Crystal & Space group & Theory & Remark & Result & measured \\
\hline
Gd2OsB6 & Pbam & r²SCAN & - & maximum on-site magnetic moment 6.97 Bohr magnetons; magnetization 1.66 T; absolute value of the spin polarization at E_F 64 %; ferromagnetic stabilization energy relative to the lowest competing magnetic order 5 meV per magnetic atom & - \\
Li2CrF4 & C2/m & r²SCAN & - & maximum on-site magnetic moment 2.77 Bohr magnetons; magnetization 0.00 T; ferromagnetic stabilization energy relative to the lowest competing magnetic order -318 meV per magnetic atom & - \\
NbSiBr7 & P3 & r²SCAN+D4 & the magnetic order is undecided & maximum on-site magnetic moment 0.61 Bohr magnetons; magnetization 0.04 T; ferromagnetic stabilization energy relative to the lowest competing magnetic order 0.0 meV per magnetic atom & - \\
HfCo4Sn & F-43m & r²SCAN & - & maximum on-site magnetic moment 1.72 Bohr magnetons; magnetization 0.85 T; absolute value of the spin polarization at E_F 97 %; ferromagnetic stabilization energy relative to the lowest competing magnetic order 58 meV per magnetic atom & - \\
LaCoBeSi2 & I-4m2 & r²SCAN & - & maximum on-site magnetic moment 1.17 Bohr magnetons; magnetization 0.00 T; absolute value of the spin polarization at E_F 0.0 %; ferromagnetic stabilization energy relative to the lowest competing magnetic order -43 meV per magnetic atom & - \\
EuNiGa & Pnma & r²SCAN & - & maximum on-site magnetic moment 6.71 Bohr magnetons; magnetization 0.00 T; absolute value of the spin polarization at E_F 0.0 %; ferromagnetic stabilization energy relative to the lowest competing magnetic order -3 meV per magnetic atom & - \\
barringerite (diiron phosphide) & - & r²SCAN & - & maximum on-site magnetic moment 2.46 Bohr magnetons; magnetization 1.11 T; absolute value of the spin polarization at E_F 63 % & ordered moment = 1.7 μB (single crystal, for Fe, 77 K, polarized neutron diffraction at liquid-nitrogen temperature), saturation moment per atom = 0.9567 μB (hexagonal Fe2P type, magnetisation) \\
FeNbTe2 & P3m1 & r²SCAN+rVV10 & - & maximum on-site magnetic moment 1.85 Bohr magnetons; magnetization 0.00 T; absolute value of the spin polarization at E_F 0.0 %; ferromagnetic stabilization energy relative to the lowest competing magnetic order -33 meV per magnetic atom & - \\